Compound & Space group & Case & Theory & Remark & Result & measured \\
\hline
trigonal PdMnTeO6 & P312 & - & r2SCAN+U & - & bulk modulus 148 GPa & - \\
Ti2O3 & Fddd & - & DFT (r2SCAN) & the magnetic order is undecided & net moment 0.1 μB per atom & - \\
monoclinic LaRb3F6 & P21/c & (112) slab & DFT (r2SCAN) & - & surface energy 0.3 J/m² & - \\
Mn2FeGa & P4/mmm & (101) surface & DFT (r2SCAN) & - & surface energy 1.9 J/m² & - \\
orthorhombic VAg3O4 & P212121 & - & HSEsol & - & calculated least direct gap 2.12 eV; density 6.35 g/cm³; energy above competing phases 56 meV/atom & - \\
monoclinic Mn2O3 & C2/c & - & r2SCAN+U & - & largest atomic moment 3.29 μB; magnetisation 0.00 T; lead of parallel spins over the best other order -15 meV per magnetic atom & Mn2O3 (Pbca): ordered moment 3.3 μB (for Mn, 2 K, neutron powder diffraction) \\
monoclinic V2RhO5 & C2/c & - & r2SCAN+U & - & energy of formation -2.0 eV per atom & - \\
monoclinic Pb3Cu3P4O16 & C2/c & - & r2SCAN+rVV10 & - & energy of formation -1.9 eV per atom & - \\
cubic Al2Fe6C & Fm-3m & - & DFT (PBEsol) & - & volume 11 Å³ per atom & - \\
tetragonal Hf2S5 & P42/nmc & - & r2SCAN+rVV10 & - & volume 17 Å³ per atom & - \\
Sc3Nb4FeC8 & R-3m & double counting: fixed, bands: r2scan, kelvin: 600 & r2SCAN+DMFT at 600 K with a fixed double counting, paramagnetic & - & paramagnet's gap by DMFT 0.0 eV; mass enhancement by DMFT 1.34; electronic heat capacity coefficient γ by DMFT, per formula unit 19.8 mJ/(mol K²); paramagnet's largest lasting local moment along one axis by DMFT 0.54 μB; largest instantaneous local moment along one axis by DMFT 1.69 μB & - \\
monoclinic WRuO6 & P2/m & - & r2SCAN+rVV10 & - & volume 12 Å³ per atom & - \\
Cu5AlTe4 & P-42m & - & DFT (r2SCAN) & - & density 6.32 g/cm³; cohesive energy 3.27 eV/atom; states at Fermi level 0.072 per eV per atom & - \\
V2Ru3Sb & P-3m1 & - & DFT (PBEsol) & - & energy of formation -0.1 eV per atom & - \\
half-Heusler MnCoTe & - & (210) slab & DFT (r2SCAN) & - & work function 3.9 eV & - \\
rhombohedral CrNaSe2 & R-3m & - & the RPA on formation and cohesion (on r2SCAN's orbitals) & - & formation energy by the RPA -1.05 eV per atom; cohesive energy by the RPA 3.40 eV per atom & - \\
rhombohedral NiZnCdMg4O7 & R3m & - & r2SCAN+U & - & calculated least direct gap 2.01 eV & - \\
rhombohedral Ru3MnSi4 & R3 & double counting: fixed, bands: pbesol, kelvin: 600 & PBEsol+DMFT at 600 K with a fixed double counting & - & magnetic ions' share of the states at the poorer edge of the gap by DMFT, taken as 0 if there is no gap or a wide band sets it 0.00 % & - \\
cubic MgTe & F-43m & - & HSE06+D3 & - & calculated least direct gap 3.52 eV; density 3.93 g/cm³ & band gap 3.5 eV (quoted in the Experimental column of Table 1); MgTe (wurtzite, P63mc): density 3.85 g/cm³ \\
tetragonal Zn2AuRh3Y2 & P4/mmm & (111) slab & r2SCAN+rVV10 & - & surface energy 1.5 J/m² & - \\
triclinic PdFeBi2O6 & P-1 & - & r2SCAN+U+rVV10 & - & volume 13 Å³ per atom & - \\
Sr10Ni5O19 & C2/m & - & DFT (r2SCAN) & the magnetic order is undecided & largest atomic moment 0.74 μB; magnetisation 0.08 T; size of the spin polarisation at Fermi level 56 %; lead of parallel spins over the best other order 0.0 meV per magnetic atom & - \\
orthorhombic SnCu2PS4F & P212121 & - & r2SCAN+rVV10 & - & volume 19 Å³ per atom & - \\
cubic Bi4In3AgMg & P-43m & (221) slab & r2SCAN+rVV10 & - & surface energy 0.5 J/m² & - \\
Fe3MoO6 & R-3 & start: HSE06 & spin-polarised G0W0 from HSE06 & - & margin from the conduction edge up to the lowest empty d level by G0W0 from HSE06 0.00 eV & - \\
KRu4O8 & I4/m & (100) surface & DFT (r2SCAN) & - & surface energy 1.0 J/m² & - \\
tetragonal VTiBa2O6 & I41/amd & - & DFT (r2SCAN) & - & volume 13 Å³ per atom & - \\
monoclinic B2S3 & C2 & (20-1) slab & DFT (r2SCAN) & - & surface energy 0.1 J/m² & - \\
orthorhombic GaZn2AgS4 & Pmn21 & - & hybrid DFT (HSE06) & - & calculated least direct gap 2.90 eV & - \\
tetragonal GaMnPt2 & I4/mmm & - & DFT (r2SCAN) & - & shear modulus 58 GPa; Young's modulus 158 GPa & - \\
monoclinic C4Sb & C2/m & - & r2SCAN+rVV10 & - & density 3.65 g/cm³; cohesive energy 6.35 eV/atom & - \\
hexagonal GaCsTe2 & P63mc & - & r2SCANh & - & volume 43 Å³ per atom & GaCsTe2 (C2/c): volume 38.40 Å³/atom (diffraction) \\